Q: What does PBEsol give for a (1 0 0) slab of monoclinic AlNbO4 (11.6 Å thick film)?
A: The E_vac − E_VBM is 7.73 eV.

Task: estimate the r2SCAN+rVV10 result for a two-dimensional crystal of alpha-GeS (2-layer slab).
Answer: E_vac − E_VBM 5.13 eV
Experimentally, GeS (orthorhombic (GeS-type, Pnma)) has an ionisation energy of 5.7 eV (photoemission).

Q: What does PBEsol give for a sheet of SnGeCr2Te6 (remark: doubtful)?
A: The E_vac − E_VBM is 4.92 eV.

Task: estimate the PBE result for a (11-20) slab of Cd3Se2Te (No. 156) (8.8 Å thick film).
Answer: E_vac − E_VBM 5.52 eV

Q: What does PBEsol give for a (10-10) slab of aluminum vanadium carbide (AlVC2) (No. 186) (5.7 Å thick film)?
A: The E_vac − E_VBM is 5.22 eV.

Q: What does PBE0@PBE give for a (0001) slab of beta-Si3N4 (5.8 Å thick film)?
A: The E_vac − E_VBM is 7.46 eV.

Q: What does PBE give for a (110) film of NaLaO2 (about 8 Å thick, with Sm for the outermost La)?
A: The E_vac − E_VBM is 2.94 eV.

Task: estimate the PBE result for the (11-20) surface of SnGe2Se2Te (P3m1) (4.1 Å film).
Answer: E_vac − E_VBM 4.90 eV